DFT results

crystal & symmetry & case & method & remark & result & experimental value \\
\hline
NbMoN2 & P-3m1 & - & RPBE & - & DOS near EF (about ±0.2 eV) 0.405 states/eV per atom; avg. Fermi velocity vF 5.836 10⁵ m/s & - \\
δ-AuSn & P63/mmc & +4.5% shear strain between [0001] and [11-20] & optB86b-vdW & - & DOS near EF (about ±0.2 eV) 0.338 states/eV per atom; avg. Fermi velocity vF 11.12 10⁵ m/s; energy difference ΔE with respect to the unstrained lattice 3.657 meV/atom; stress in shear 1.165 GPa & - \\
ZrNbSi2 & Pmm2 & on the lattice of TiNbSi2 & DFT-LDA & - & DOS near EF (about ±0.2 eV) 0.522 states/eV per atom; avg. Fermi velocity vF 5.405 10⁵ m/s & - \\
ThGeSe & I4/mmm & +2.4% uniaxial strain along [100], other dimensions held & WC & doubtful & DOS near EF (about ±0.2 eV) 0.185 states/eV per atom & - \\
InGa2N2Sb & Imm2 & - & GGA-PBEsol & - & DOS near EF (about ±0.2 eV) 0.178 states/eV per atom & - \\
Hf2Ti3N5 & R-3m & - & SCAN & - & DOS near EF (about ±0.2 eV) 0.379 states/eV per atom & - \\
CoZnAsBr & R3m & -2.4% biaxial strain in the (0001) plane & GGA-PBEsol & - & DOS near EF (about ±0.2 eV) 0.321 states/eV per atom; avg. Fermi velocity vF 3.415 10⁵ m/s; energy difference ΔE with respect to the unstrained lattice 7.090 meV/atom; mean in-plane normal stress in the tension-positive convention -2.471 GPa & - \\
rutile NbO2 & P42/mnm & at 4 GPa & GGA-PBE & - & DOS near EF (about ±0.2 eV) 0.523 states/eV per atom & - \\
HfZr4CN4 & R-3m & +4.5% uniaxial strain along [0001] & GGA-PBE & - & DOS near EF (about ±0.2 eV) 0.281 states/eV per atom & - \\
TaNbW2Mo2 & Amm2 & - & GGA-PBEsol & - & DOS near EF (about ±0.2 eV) 0.480 states/eV per atom & - \\
L12 trinickel silicide & - & -1% biaxial strain in the (001) plane & GGA-PBEsol & doubtful & DOS near EF (about ±0.2 eV) 0.444 states/eV per atom & - \\
HfTiW2Si4 & Pm & - & GGA-PBEsol & - & DOS near EF (about ±0.2 eV) 0.635 states/eV per atom & - \\
gamma′-AlNi3 & - & - & GGA-PBEsol & - & DOS near EF (about ±0.2 eV) 0.894 states/eV per atom; avg. Fermi velocity vF 2.384 10⁵ m/s; spin polarisation of the electronic states near the Fermi level -39.36 %; maximum local spin moment 0.240 μB; directionally averaged bare plasma frequency 4.391 eV; bulk resistivity × MFP, directional mean 9.507 10⁻¹⁶ Ω m² & ordered moment 0.075 μB (cubic Cu3Au type (L1_2), for Ni, magnetisation) \\
TiMo2 & Fmmm & -1% uniaxial strain along [010] & GGA-PBEsol & - & DOS near EF (about ±0.2 eV) 1.054 states/eV per atom; avg. Fermi velocity vF 4.560 10⁵ m/s & - \\
NbCrCN & P3m1 & - & PW91 & - & DOS near EF (about ±0.2 eV) 0.521 states/eV per atom; avg. Fermi velocity vF 2.582 10⁵ m/s & - \\
VNi5Co4 & P4/mmm & - & revPBE & - & DOS near EF (about ±0.2 eV) 1.328 states/eV per atom; spin polarisation of the electronic states near the Fermi level -71.18 %; maximum local spin moment 1.747 μB & - \\
CsHgMoS4 & F-43m & - & GGA-PBEsol & - & DOS near EF (about ±0.2 eV) 0.595 states/eV per atom & - \\
TaAl & Pm-3m & - & DFT-LDA & - & DOS near EF (about ±0.2 eV) 0.949 states/eV per atom; avg. Fermi velocity vF 4.424 10⁵ m/s; relative energy E_rel vs. the CuPt-type polymorph 149.6 meV/atom & - \\
hcp Nb & P63/mmc & - & AM05 & - & DOS near EF (about ±0.2 eV) 1.302 states/eV per atom & - \\
HfTi2V2N5 & R-3m & -1.6% uniaxial strain along [0001] & GGA-PBEsol & - & DOS near EF (about ±0.2 eV) 0.498 states/eV per atom; energy difference ΔE with respect to the unstrained lattice 2.754 meV/atom; uniaxial stress σ (positive in tension) -5.777 GPa & - \\
Li2Au & I4/mcm & - & GGA-PBE & - & DOS near EF (about ±0.2 eV) 0.293 states/eV per atom & - \\
Gd2In & P63/mmc & - & GGA-PBEsol & doubtful & DOS near EF (about ±0.2 eV) 1.029 states/eV per atom; spin polarisation of the electronic states near the Fermi level 35.41 % & - \\
Ni5B & I4/mmm & - & GGA-PBE & - & DOS near EF (about ±0.2 eV) 1.003 states/eV per atom; spin polarisation of the electronic states near the Fermi level -39.68 %; maximum local spin moment 0.457 μB & - \\
VNbCSi & R3m & - & r2SCAN meta-GGA & - & DOS near EF (about ±0.2 eV) 0.895 states/eV per atom; avg. Fermi velocity vF 3.481 10⁵ m/s & - \\